DFT results

Within hybrid DFT (HSE06), the lithium oxide LiO (P-6m2, No. 187) is found to have a lattice constant a of 3.101 Å, a lattice constant c of 3.941 Å, a density of 2.322 g/cm³ and a mean distance to the nearest neighbour of 1.774 Å. In experiments on LiO (hexagonal, P63/mmc), the density is 2.36 g/cm³.

Bi2Te3-type In2Te3 (R-3m, No. 166) was studied in r2SCAN+D3(BJ), where its lattice constant a equals 4.266 Å, its lattice constant c equals 29.41 Å, its density equals 6.582 g/cm³, its mean distance to the nearest neighbour equals 2.930 Å, its shortest distance from Te to its first shell of neighbours equals 2.877 Å and its longest distance from Te to its first shell of neighbours equals 3.145 Å. Measurements on In2Te3 (R-3m) find a = 4.27, c = 29.65 Å (tetradymite type, high-pressure phase). Measurements on In2Te3 (F-43m) find a density of 5.798 g/cm³ (X-ray).

Within DFT (r2SCAN), the aluminum niobium oxide AlNbO4 (P2/c, No. 13) (+2% biaxial strain in the (100) plane) is found to have a lattice constant a of 4.456 Å, a lattice constant b of 5.559 Å, a lattice constant c of 4.964 Å, a density of 4.967 g/cm³, a mean distance to the nearest neighbour of 1.901 Å and a shortest distance from O to its first shell of neighbours of 1.895 Å.

HfRb2Br4I2 (C2/m, No. 12) (+2.4% uniaxial strain along [010]) was studied in DFT (r2SCAN), where its lattice constant a equals 13.63 Å, its lattice constant b equals 7.902 Å, its lattice constant c equals 7.804 Å, its density equals 4.413 g/cm³, its mean distance to the nearest neighbour equals 2.899 Å and its shortest distance from I to its first shell of neighbours equals 2.868 Å.

Ir2RhAl3 (Cmmm) was studied in DFT (r2SCAN), where its lattice constant a equals 4.226 Å, its lattice constant b equals 12.68 Å, its lattice constant c equals 2.988 Å, its density equals 11.79 g/cm³, its mean distance to the nearest neighbour equals 2.582 Å and its shortest distance from Ir to its first shell of neighbours equals 2.587 Å.

the calcium tin sulfide Ca2SnS3 (P-3m1, No. 164) was studied in DFT (r2SCAN), where its lattice constant a equals 4.061 Å, its lattice constant c equals 10.05 Å, its density equals 3.413 g/cm³ and its mean distance to the nearest neighbour equals 2.868 Å.

Within DFT (r2SCAN), intermetallic Fe4Ir (I4/m, No. 87) is found to have a lattice constant a of 6.545 Å, a lattice constant c of 2.908 Å, a density of 11.08 g/cm³, a mean distance to the nearest neighbour of 2.513 Å, a shortest distance from Fe to its first shell of neighbours of 2.501 Å and a longest distance from Fe to its first shell of neighbours of 2.981 Å.

stannite-type CdCu2GeTe4 was studied in DFT (r2SCAN), where its lattice constant a equals 6.182 Å, its lattice constant c equals 12.00 Å, its density equals 5.958 g/cm³, its mean distance to the nearest neighbour equals 2.614 Å, its shortest distance from Cu to its first shell of neighbours equals 2.572 Å and its longest distance from Cu to its first shell of neighbours equals 2.572 Å. Measurements on CdCu2GeTe4 (I-42m) find a = 6.127 Å (tetragonal, X-ray diffraction) and a density of 6.05 g/cm³ (tetragonal).

ReRh2 (Cmcm) (+2% biaxial strain in the (010) plane) was studied in DFT (r2SCAN), where its lattice constant a equals 2.757 Å, its lattice constant b equals 14.01 Å, its lattice constant c equals 4.428 Å, its density equals 15.23 g/cm³, its mean distance to the nearest neighbour equals 2.669 Å and its shortest distance from Re to its first shell of neighbours equals 2.667 Å.

the gadolinium scandium oxide GdScO3 (Pnma, No. 62) was studied in DFT (PBEsol), where its lattice constant a equals 5.716 Å, its lattice constant b equals 7.900 Å, its lattice constant c equals 5.446 Å, its density equals 6.758 g/cm³, its mean distance to the nearest neighbour equals 2.115 Å and its shortest distance from Gd to its first shell of neighbours equals 2.246 Å. As measured, it has a = 5.745, b = 7.929, c = 5.481 Å (diffraction, on the paper's own axes) and a density of 6.638 g/cm³ (perovskite, from unit-cell volume).

Within DFT (r2SCAN), MgGeBi2 (I-42d, No. 122) is found to have a lattice constant a of 6.618 Å, a lattice constant c of 12.56 Å, a density of 6.214 g/cm³ and a mean distance to the nearest neighbour of 2.786 Å.

Within hybrid DFT (HSE06), the sodium calcium lutetium hydride NaCaLuH6 (P-6, No. 174) (at 5 GPa) is found to have a lattice constant a of 5.589 Å, a lattice constant c of 3.329 Å, a density of 4.501 g/cm³, a mean distance to the nearest neighbour of 2.144 Å, a shortest distance from Na to its first shell of neighbours of 2.151 Å and a longest distance from Na to its first shell of neighbours of 2.151 Å.

Co2YSiAs (Fmm2, No. 42) was studied in DFT (r2SCAN), where its lattice constant a equals 5.592 Å, its lattice constant b equals 5.601 Å, its lattice constant c equals 9.621 Å, its density equals 6.827 g/cm³, its mean distance to the nearest neighbour equals 2.425 Å and its mean distance from Si to its 5 nearest neighbours equals 2.303 Å.

Within r2SCAN+D3(BJ), the tantalum cadmium iodide TaCdI4 (C2/m, No. 12) is found to have a lattice constant a of 14.85 Å, a lattice constant b of 3.855 Å, a lattice constant c of 7.936 Å and a β of the conventional cell of 116.4 °.

WAlS4 (C2/m) was studied in DFT (r2SCAN), where its lattice constant a equals 11.11 Å, its lattice constant b equals 6.769 Å, its lattice constant c equals 6.109 Å, its density equals 4.941 g/cm³, its mean distance to the nearest neighbour equals 2.317 Å and its β of the conventional cell equals 97.32 °.

FeK2GeTe4 (I-42m, No. 121) (+1% uniaxial strain along [001]) was studied in DFT (r2SCAN), where its lattice constant a equals 8.577 Å, its lattice constant c equals 7.192 Å, its density equals 4.501 g/cm³, its mean distance to the nearest neighbour equals 2.882 Å, its shortest distance from Ge to its first shell of neighbours equals 2.659 Å and its longest distance from Ge to its first shell of neighbours equals 2.659 Å.